Simulation summary

A sheet of Mo1 Te2 (uniaxial strain ε_yy = +3%, y in-plane and ⊥ shortest lattice vector) was studied in DFT (LDA), where its energy relative to the unstrained cell equals 8.324 meV/atom and its uniaxial stress, positive in tension equals 2.491 N/m.

N1 Sr2 in R-3m (under uniaxial strain of +1% in the [0001] direction, other dimensions fixed) was studied in DFT (r2SCAN), where its theoretical band gap equals 0.00 eV.

ordered In0.5Ga0.5N in P-4m2 (-2% [100] uniaxial strain) was studied in HSE06@PBE, where its theoretical smallest direct gap equals 1.100 eV. In the lab, In0.5Ga0.5N (alloy, wurtzite, P63mc) shows a band gap of 1.75 eV (film, 295 K, optical absorption).

Mn1 Ni1 O6 Ti2 in R3 was studied in DFT (PBE), where its net moment equals 0.30 μB/atom.

Within DFT (LDA), bcc Fe is found to have a density of states within about 0.2 eV of the Fermi level of 1.009 states/eV per atom, a mean Fermi velocity of 3.925 10⁵ m/s, a spin polarisation near the Fermi level of 44.78 % and a largest spin moment on one atom of 2.181 μB. As measured, Fe (Im-3m) has an ordered moment of 2.18 μB (for Fe, net of 3d and 4s parts, neutron diffraction).

Within DFT (PBE), L12 Pt3Sn in Pm-3m (at 6 GPa) is found to have a lattice constant a of 4.023 Å, a density of 17.96 g/cm³, a mean distance to the nearest neighbour of 2.845 Å, a shortest distance from Pt to its first shell of neighbours of 2.845 Å, a longest distance from Pt to its first shell of neighbours of 2.845 Å and a change in volume of -2.760 %. When Pt3Sn (cP4, Pm-3m) at ambient pressure is measured, a = 3.99 Å.

Co2 Cu3 K8 O10 in Cm was studied in DFT (r2SCAN), where its largest spin moment on one atom equals 1.710 μB.

Within MACE-MPA-0 (machine-learned potential), ordered In0.4Ga0.4Al0.2As in C2 is found to have a shear modulus (Hill average) of 25.84 GPa, a Young's modulus (Hill average) of 67.67 GPa, a highest zone-centre vibration of the computed cell of 331.8 cm⁻¹ and an energy relative to the Imm2 order with 40% unlike pairs of -0.266 meV/atom.

Within PBE+D3(BJ), Ag1 Al1 Sn1 Zn5 in R3m is found to have an energy of formation of 0.11 eV/atom.

BaSi6N8 in Imm2 (+1% biaxial strain in the (100) plane, other dimensions held) was studied in DFT (r2SCAN), where its mean electron mass equals 1.04 m_e.

Within DFT (LDA), TaTi2C2Si in P-6m2 (+0.8% uniaxial strain along [11-20]) is found to have a volume of 11.8 Å³/atom.

Bi1 In2 O6 Y1 in P-3m1 ((0001)-plane biaxial strain: +4.5%, cell clamped out of plane) was studied in SevenNet-l3i5 (machine-learned potential), where its energy relative to the unstrained cell equals 54.01 meV/atom and its mean in-plane stress, positive in tension equals 11.43 GPa.

C1 O2 in C2/c was studied in MACE-MPA-0 (machine-learned potential), where its energy of formation equals -0.94 eV/atom.

Within DFT (r2SCAN), Co3 Fe2 Ni3 in P-4m2 is found to have a density of states within about 0.2 eV of the Fermi level of 0.625 states/eV per atom, a spin polarisation near the Fermi level of -60.13 % and a largest spin moment on one atom of 2.968 μB.

Within DFT (PBE), D022 VPt3 in I4/mmm is found to have a density of states within about 0.2 eV of the Fermi level of 0.913 states/eV per atom, a mean Fermi velocity of 3.151 10⁵ m/s, a spin polarisation near the Fermi level of 30.18 % and a largest spin moment on one atom of 0.612 μB. When VPt3 (phase not stated) is measured, the ordered moment is 1 μB (for V, 1.7 K, atomically ordered).

ordered Sc0.5In0.5N in P4/mmm was studied in PET-OMAD-S (machine-learned potential) (remark: without LO-TO splitting), where its top optical phonon equals 521 cm-1.

Within GW (G₀W₀@PBE), α-CsCl in Pm-3m is found to have a theoretical band gap of 7.48 eV. Experimentally, it has a band gap of 8.3 eV (CsCl type, mostly low-temperature values).

Within DFT (PBEsol), Mn1 Zn1 in Pm-3m (remark: not the ground state) is found to have a density of states within about 0.2 eV of the Fermi level of 0.513 states/eV per atom, a mean Fermi velocity of 3.075 10⁵ m/s, a spin polarisation near the Fermi level of -49.80 % and a largest spin moment on one atom of 2.783 μB. Experimentally, Mn0.50Zn0.50 (alloy, β1, CsCl type, Pm-3m) has an ordered moment of 3.4 μB (for Mn, canted, total Mn moment, neutron diffraction).

Co1 Mn3 Si4 in R3 (-3% [0001] uniaxial strain) was studied in WC, where its density of states within about 0.2 eV of the Fermi level equals 0.633 states/eV per atom, its spin polarisation near the Fermi level equals -13.27 % and its largest spin moment on one atom equals 0.598 μB.

Within MACE-MPA-0 (machine-learned potential), N6 Nb1 Ta2 V3 in P-6 (biaxial ε_∥ = +2%, (0001) plane) is found to have a volume of 10.7 Å³/atom.

Within vdW-DF-C09, Ba3 O9 Sn1 Ti2 in Pmm2 (+0.8% [100] uniaxial strain) is found to have a theoretical band gap of 1.73 eV.

C2 Pb1 Si1 in P3m1 was studied in GW (G₀W₀@PBE), where its theoretical smallest direct gap equals 1.115 eV.

Within DFT (r2SCAN), O5 Ru1 W1 in I4mm is found to have a density of states within about 0.2 eV of the Fermi level of 0.359 states/eV per atom, a spin polarisation near the Fermi level of -40.96 % and a largest spin moment on one atom of 0.746 μB.

ordered Hf0.2Ti0.8N in I4/m was studied in rev-vdW-DF2, where its density of states within about 0.2 eV of the Fermi level equals 0.451 states/eV per atom.